{"formula": "hexagonal-diamond Ge", "xc": "vdW-DF3-opt2", "lowest ω_opt(Γ) (< 0 if imaginary) [1/cm]": 36.96}
{"formula": "CuAl2-type FeGe₂", "xc": "HSE06", "remark": "doubtful; without LO-TO splitting", "highest phonon wavenumber at q = 0 (without LO–TO splitting) [1/cm]": 274}
{"formula": "trigonal AlIn₅P₄Sb₂", "sg": "P3m1, #156", "xc": "GAM", "Hill shear modulus [GPa]": 27.06, "polycrystalline Young's modulus (Hill) [GPa]": 68.06, "second-order elastic constant C11 [GPa]": 84.02, "second-order elastic constant C12 [GPa]": 29.17, "second-order elastic constant C13 [GPa]": 23.27, "second-order elastic constant C33 [GPa]": 102.3}
{"formula": "ReB2-type RuB₂", "xc": "rVV10", "N(E) within ~0.2 eV of E_F [states/eV per atom]": 0.421}
{"formula": "cubic MoMgSrRaO₆", "sg": "F4̄3m, #216", "case": "on the lattice of BaSrMgMoO6", "xc": "HSE06", "calculated band gap [eV]": 3.59}
{"formula": "LiTlGeF6", "sg": "P312", "xc": "r2SCAN", "remark": "without LO-TO splitting", "highest phonon wavenumber at q = 0 (without LO–TO splitting) [1/cm]": 608}
{"formula": "orthorhombic Mo₂NbHfC₄", "sg": "Pmm2, #25", "xc": "rev-vdW-DF2", "atomic volume [Å^3/atom]": 11.1}
{"formula": "tetragonal InZrHf₂", "sg": "P4/mmm, #123", "xc": "PBEsol", "elastic Debye temperature θ_D [K]": 251.4}
{"formula": "Ba3Sr3P3ICl2", "sg": "Cm", "xc": "LDA", "calculated band gap [eV]": 1.28}
{"formula": "tetragonal Al₂Se₂Te", "sg": "I4₁md, #109", "case": "at 2 GPa", "xc": "OFR2", "atomic volume [Å^3/atom]": 26.3}
{"formula": "hexagonal Al₃Ga₂IrSc₃", "sg": "P6̄2m, #189", "xc": "SCAN", "formation energy from the elements [eV atom⁻¹]": -0.93}
{"formula": "CrB-type CoY", "xc": "MS-B86bl", "calculated band gap [eV]": 0.00}
{"formula": "Pt3Zn", "sg": "P-6m2", "xc": "PBEsol+SOC", "N(E) within ~0.2 eV of E_F [states/eV per atom]": 0.805}
{"formula": "orthorhombic ordered Zr₀.₅Ti₀.₅B₂", "sg": "Immm, #71", "xc": "r2SCAN", "formation energy from the elements [eV atom⁻¹]": -1.05}
{"formula": "rhombohedral AgZn₂B", "sg": "R3m, #160", "xc": "vdW-DF3-opt2", "N(E) within ~0.2 eV of E_F [states/eV per atom]": 0.235, "avg. Fermi velocity v_F [10⁵ m/s]": 8.827}
{"formula": "NbCoGe", "sg": "P4/nmm", "xc": "PBEsol", "remark": "without LO-TO splitting", "highest phonon wavenumber at q = 0 (without LO–TO splitting) [1/cm]": 321}
{"formula": "Zr4RuCu", "sg": "Cmmm", "xc": "MACE-MPA-0 (machine-learned potential)", "Hill shear modulus [GPa]": 48.40, "polycrystalline Young's modulus (Hill) [GPa]": 130.4, "ν (Hill average)": 0.347, "polycrystalline P-wave velocity [km s⁻¹]": 5.219, "transverse wave speed c_T in a polycrystalline solid [km s⁻¹]": 2.527, "elastic Debye temperature θ_D [K]": 315.0}
{"formula": "orthorhombic CsNO₃", "sg": "Pmmn, #59", "case": "+1% biaxial strain in the (100) plane", "observed": "unstrained CsNO3 (P31): volume 18.00 Å³/atom (diffraction)", "xc": "SOGGA", "atomic volume [Å^3/atom]": 17.4}
{"formula": "hexagonal Pt₃BaB₂", "sg": "P6/mmm, #191", "case": "on the lattice of BaRh3B2", "xc": "TM", "N(E) within ~0.2 eV of E_F [states/eV per atom]": 0.536}
{"formula": "MgAgAs-type NiLuSb", "xc": "PBEsol", "formation energy from the elements [eV atom⁻¹]": -0.90}
{"formula": "tetragonal Al₂InLaN₄", "sg": "I4̄, #82", "xc": "HSE06", "calculated band gap [eV]": 2.10}
{"formula": "rhombohedral CdNi₂Ba", "sg": "R3̄m, #166", "xc": "HSE06", "atomic volume [Å^3/atom]": 23.0}
{"formula": "orthorhombic Ag₃Mo", "sg": "Pmmm, #47", "xc": "EAM (force field)", "remark": "doubtful: it relaxed to a cell whose proportions differ from the given one's by over 8%; without LO-TO splitting", "highest phonon wavenumber at q = 0 (without LO–TO splitting) [1/cm]": 185}
{"formula": "InGa5As5Sb", "sg": "P3m1", "xc": "GFN1-xTB (tight binding)", "remark": "without LO-TO splitting", "highest phonon wavenumber at q = 0 (without LO–TO splitting) [1/cm]": 256}
{"formula": "HfTa2C2", "sg": "Immm", "xc": "r2SCAN", "lowest ω_opt(Γ) (< 0 if imaginary) [1/cm]": 117.9}
{"formula": "rhombohedral GaLaF₆", "sg": "R3̄, #148", "xc": "PBEsol", "calculated direct gap E_g,dir [eV]": 6.735}
{"formula": "orthorhombic Pd₂Sc", "sg": "Fddd, #70", "xc": "HSE06", "remark": "doubtful: it includes the strain energy of another functional's geometry", "formation energy from the elements [eV atom⁻¹]": -1.03}
{"formula": "rhombohedral Ba₄N₂HBr", "sg": "R3̄m, #166", "case": "+0.75% biaxial strain in the (0001) plane", "xc": "PBEsol", "remark": "doubtful", "static relative permittivity": 98.1}
{"formula": "tetragonal Ru₃MoSi₂", "sg": "P4/mmm, #123", "xc": "PET-OMAD-S (machine-learned potential)", "formation energy from the elements [eV atom⁻¹]": -0.52}
{"formula": "trigonal Ga₄In₂PSb₅", "sg": "P3m1, #156", "xc": "HSE06", "remark": "doubtful: the gap is so narrow that the bands may be inverted", "harmonic average of the effective mass of holes over crystal directions [m₀]": 0.106}
{"formula": "monoclinic KBr₂", "sg": "C2/m, #12", "case": "+1.5% biaxial strain in the (100) plane", "xc": "AM05", "calculated band gap [eV]": 2.05}
{"formula": "monoclinic Na₂FrI₂Br", "sg": "Cm, #8", "xc": "HSE06", "calculated band gap [eV]": 4.12}